Computed values

Formula, Space group, System, Theory, Remark, Result, expt.
Hf₂NbO₆, P3̄m1, +1.5% uniaxial strain along [1-100], DFT-PBEsol, -, lattice constant a 3.560 Å; lattice constant c 8.649 Å; density 9.646 g/cm³; mean distance to the nearest neighbour 2.155 Å; shortest distance from Nb to its first shell of neighbours 2.147 Å; longest distance from Nb to its first shell of neighbours 2.168 Å, -
ZrN, Fm3̄m, on the lattice of TiN, DFT (LDA), -, bulk modulus 708 GPa, "unstrained ZrN (cubic rocksalt, Fm-3m): bulk modulus = 249 GPa"
PbTiO2Te, P4mm, -, DFT-HSE06, -, calculated smallest direct gap 1.178 eV, -
ordered Al₀.₅Ga₀.₅Sb, P4̄m2, -, WC, -, calculated smallest direct gap 0.260 eV, -
ScGa₃B₄O₁₂, R32, -, MACE-MPA-0 (machine-learned potential), -, volume 9.6 Å³/atom, -
CuSb₂Au, Cmmm, on the lattice of AgSb2Au, DFT (LDA), -, density of states within about 0.2 eV of the Fermi level 0.406 states/eV per atom; mean Fermi velocity 11.61 10⁵ m/s, -
CuAu-type In₀.₅Ga₀.₅As, -, -, revPBE, -, volume 27.2 Å³/atom, -
Ge2Bi2Te5, Cm, -, DFT-PBE, -, formation energy -0.11 eV/atom, "Ge2Bi2Te5 (P-3m1): formation enthalpy = -210 kJ/mol (powder, 298 K, EMF of concentration cells)"
FeAg, P4/mmm, on the lattice of FePt, MACE-MPA-0 (machine-learned potential), -, lowest optical phonon at the zone centre (negative if imaginary) 174.3 cm⁻¹, -
AgIn, P6̄m2, -, DFT-PBE, -, formation energy 0.01 eV/atom, -
KBiTi₂O₆, Fm3̄m, on the lattice of KBiHf2O6, r²SCAN+SOC, doubtful, electron effective mass 0.40 m_e, -
Ru₃Ni, P6̄m2, -, DFT-PBE, -, elastic Debye temperature 497.0 K, -
Nb4AsP3, C2, -1% biaxial strain in the (001) plane, DFT (LDA), -, volume 15.5 Å³/atom, -
AgNbO₃, Fd3̄m, -, DFT-r2SCAN, -, calculated smallest direct gap 1.934 eV, "AgNbO3 (Pbcm): band gap = 2.8 eV (polycrystal, UV-vis absorption)"
Sn₃ReS₈, P6̄m2, on the lattice of Mo3ReS8, PBE+D3(BJ), -, density of states within about 0.4 eV of the Fermi level 0.589 states/eV per atom; spin polarisation near the Fermi level 6.98 %, -
MgCu₄Sn, F4̄3m, "+2% uniaxial strain along [110], other dimensions held", DFT-r2SCAN, -, mean distance to the nearest neighbour 2.609 Å; shortest distance from Sn to its first shell of neighbours 2.895 Å; longest distance from Sn to its first shell of neighbours 3.060 Å, -
ordered W₀.₂₅Mo₀.₇₅, Cmmm, -3% uniaxial strain along [010], DFT-r2SCAN, -, lowest optical phonon at the zone centre (negative if imaginary) 98.15 cm⁻¹, -
InAlP2, P-4m2, +0.8% uniaxial strain along [001], HSE06@PBE, -, calculated smallest direct gap 2.513 eV, "Al0.5In0.5P (alloy, F-43m): smallest direct gap = 2.69 eV (film, 5 K)"
fcc Pd, -, -, DFT-PBEsol, -, bulk modulus 204 GPa, "bulk modulus = 180.8 GPa (298 K, isothermal)"
D022-TiGa₃, -, -0.8% biaxial strain in the (100) plane, LAK, -, calculated band gap 0.00 eV, "unstrained TiGa3 (tetragonal, I4/mmm): band gap = 0 eV (a metal, no gap)"
ordered ZrBr₁.₅Cl₂.₅, P1, -1% biaxial strain in the (001) plane, DFT-HSE06, -, calculated smallest direct gap 4.230 eV, -
ordered Si₂.₅Ge₀.₅N₄, Pm, -, PET-OMat-S (machine-learned potential), -, volume 10.9 Å³/atom, -
PbAl₂ZrO₆, P4/mmm, -, SevenNet-0 (machine-learned potential), -, formation energy -2.52 eV/atom, -
InNaO, P4/mmm, "+2% biaxial strain in the (001) plane, other dimensions held", DFT-PBEsol, -, mean distance to the nearest neighbour 2.286 Å; shortest distance from Na to its first shell of neighbours 2.414 Å; longest distance from Na to its first shell of neighbours 2.414 Å, -